ZnCd6STe6 [Cm], -0.5% biaxial strain in the (100) plane
functional: PBE
calculated band gap: 0.7 eV

Cs4PbBr6 [R-3c], on the lattice of Cs4PbI6
functional: HSE06@PBE
calculated band gap: 4.6 eV

In4CdZnSe8 [C2], +1% uniaxial strain along [001], other dimensions held
functional: LDA
calculated band gap: 0.9 eV

Cd3ZnS4 [Cm], +2.4% uniaxial strain along [100], other dimensions held
functional: HSE06@PBE
calculated band gap: 2.1 eV

Zr2LaKO6 [I-42m]
functional: HSE06
calculated band gap: 5.3 eV

SnGeO2 [Cmc21], at 2 GPa
functional: LDA
calculated band gap: 1.3 eV

cubic perovskite TaKO3, +1.6% biaxial strain in the (111) plane
functional: GW (G₀W₀@LDA)
calculated band gap: 3.4 eV
measured: unstrained TaKO3 (perovskite, Pm-3m): band gap = 3.5 eV (approximate)

Bi2Mo3Zr3 [R32], -2% biaxial strain in the (0001) plane
functional: r²SCAN+SOC
calculated band gap: 0.0 eV

AlInAsSb [Pmm2], on the lattice of InGaAsSb
functional: PBE+D4
calculated band gap: 0.2 eV

Ga4In2Se3S3, two-dimensional structure, +6% uniaxial strain along a shortest lattice vector, other dimensions held
functional: HSE06@PBE
calculated band gap: 2.1 eV

ReVMo2S8 [Pmm2], +2.4% biaxial strain in the (010) plane, other dimensions held
functional: r²SCAN+D3(BJ)
calculated band gap: 0.0 eV

AlGa2N3 [P63mc]
functional: HSE06
calculated band gap: 3.6 eV
measured: AlGa2N3 (alloy, P63mc): band gap = 4.09 eV (film, photoluminescence peak)

BeTe [F-43m]
functional: HSE06
calculated band gap: 2.6 eV
measured: band gap = 2.8 eV

Si [C2/m]
functional: GFN1-xTB (tight binding)
calculated band gap: 0.4 eV
measured: Si (phase not stated): band gap = 1.1 eV (indirect, bulk)

SnO2 [P42/mnm], on the lattice of PbO2
functional: PBEsol
calculated band gap: 0.0 eV
measured: unstrained SnO2 (phase not stated): band gap = 3.6 eV (bulk, approximate)

Pb2SSe [R-3m], at 2 GPa
functional: LDA
calculated band gap: 0.0 eV
measured: PbS0.5Se0.5 (alloy, Fm-3m) at ambient pressure: band gap = 0.33 eV (300 K)